Computed values

Compound; Space group; System; Method; Remark; Result; measured
InMo(PO4)3; R-3; -; r²SCAN; -; "density 3.43 g/cm³; energy above competing phases 7 meV/atom; cohesive energy 5.29 eV/atom"; -
Ti3Pt7Cu4; Cmmm; -; r²SCAN; -; volume 14 Å³/atom; -
Ba2LuGaSnO3; P4/nmm; (102) facet; r²SCAN; -; surface energy 0.7 J/m2; -
YCu6Ga6; Immm; -; r²SCAN; -; net moment 0.0 μB/atom; -
Zn3Ta2O8; C2/c; -; r²SCAN; -; "shear modulus 46 GPa; Young's modulus 123 GPa"; -
NbSiSb; P4/nmm; -; r²SCAN; -; volume 18 Å³/atom; -
Sc6V24C25; Cm; -; r²SCAN; -; "density 5.24 g/cm³; energy above competing phases 20 meV/atom; cohesive energy 6.58 eV/atom; states at Fermi level 0.37 per eV per atom"; -
3C-SiC; F-43m; -; r²SCAN; -; "density 3.22 g/cm³; energy above competing phases -299 meV/atom; cohesive energy 6.44 eV/atom"; density 3.21 g/cm³ (β, cubic, theoretical), cohesive energy 6.15 eV per atom (zincblende)
LiSr2Mg2AlN4; P21/m; -; r²SCAN+U ΔSCF, scaled to measurement; -; estimated energy of Ce³⁺'s lowest 4f-5d absorption 1.86 eV; -
RhIn2; Cmcm; -; r²SCAN; -; "density 9.06 g/cm³; energy above competing phases 70 meV/atom; cohesive energy 3.78 eV/atom; states at Fermi level 0.32 per eV per atom"; -
PoO2 (polonium(IV) oxide); Fm-3m; -; r²SCAN0; -; energy of formation -0.9 eV/atom; formation enthalpy -252 kJ/mol (cubic, 298.15 K)
CoGe (cobalt monogermanide); Pnma; -; r²SCAN; -; "density 8.36 g/cm³; cohesive energy 4.39 eV/atom"; CoGe (Ni3Sn4 type, C2/m): density 8.24 g/cm³ (pycnometric)
Rb3Li3Fe2F12; Ia-3d; -; r²SCAN+U; -; energy of formation -2.9 eV/atom; -
Zr8O3N6; R-3m; -; r²SCAN; -; bulk modulus 134 GPa; -
LiZn5Ti12O30; Amm2; -; r²SCAN; the magnetic order is undecided; "largest atomic moment 0.08 μB; magnetisation 0.02 T; size of the spin polarisation at Fermi level 85 %; lead of parallel spins over the best other order 3 meV per magnetic atom"; -
Rb2ZnBr4 (rubidium zinc bromide); P2_1/m; (010) facet; r²SCAN; -; surface energy 0.1 J/m2; -
Mg4NiO5; Fdd2; ion: O, by: vacancy, directions: 1; r²SCAN (on a learned potential's structures, which DFT didn't relax again where its forces were small, with any size correction from that potential's own relaxations); -; migration barrier for O by vacancies along the easiest path 0.54 eV; -
MgHf2N3; Immm; -; r²SCAN; -; "shear modulus 178 GPa; Young's modulus 427 GPa"; -
Hg5Ga16Ge3As24; Pmm2; -; r²SCAN; -; "density 6.02 g/cm³; energy above competing phases 55 meV/atom; cohesive energy 2.93 eV/atom; states at Fermi level 0.21 per eV per atom"; -
AgSbO3 (silver metaantimonate); Pmma; -; r²SCAN; -; volume 13 Å³/atom; AgSbO3 (Fd-3m): volume 13.44 Å³/atom (298 K, diffraction)
Hg3Cd4Se4S3; I-4m2; -; r²SCAN; -; electronic permittivity by r2SCAN 8.29; -
Li5Zn2N3; R3m; elements: metals; r²SCAN; -; energy of the cheapest swap of two unlike atoms 0.33 eV; -
Ni2Cu5Sn4Ge2Sb2; P-3m1; -; r²SCAN; -; "density 7.99 g/cm³; cohesive energy 3.63 eV/atom; states at Fermi level 0.351 per eV per atom"; -
SrGa2(SeO3)4; P-1; -; DD-RSH-CAM with spin-orbit coupling; -; computed band gap 7.4 eV; -
MgNiIr; Imma; -; r²SCAN; -; "shear modulus 77 GPa; Young's modulus 202 GPa"; -
Ir4SnSb3; Pmm2; (101) surface; r²SCAN; -; surface energy 1.1 J/m2; -
Lu15Ga5Sn4; Cmcm; -; r²SCAN; -; energy of formation -0.6 eV/atom; -
Ba2CrS4; P2_1/m; -; r²SCAN; -; net moment 0.3 μB/atom; -
LaSc2AlN4; Cmcm; -; r²SCAN+rVV10; -; energy of formation -1.9 eV/atom; -
Cd2GeTe4; I-4; neutral point defect V_Ge, Ge-rich; r²SCAN+rVV10; -; defect formation energy 2.0 eV; -
NaSc2SnO2; P-3m1; -; r²SCAN; -; net moment 0.0 μB/atom; -
Ag2CuVO4; Cc; (11-1) facet; r²SCAN; may be polar; surface energy 0.5 J/m2; -